DFT results

In the lab, unstrained WSe2 (P63/mmc) shows a volume of 20.15 Å³/atom (diffraction). WSe2 in P-6m2 (+3% biaxial strain in the (0001) plane) was studied in LDA, where its volume equals 21.2 Å³/atom.

Within r²SCAN, ZrTiN2H2 in P4mm is found to have a volume of 10.6 Å³/atom.

Experimentally, YAl3B4O12 (R32) at ambient pressure has a volume of 9.02 Å³/atom (diffraction). Within r²SCAN, YAl₃B₄O₁₂ in R32, rhombohedral (16 GPa) is found to have a volume of 8.4 Å³/atom.

Within r²SCAN, Rh4Ir in R-3m is found to have a volume of 13.8 Å³/atom.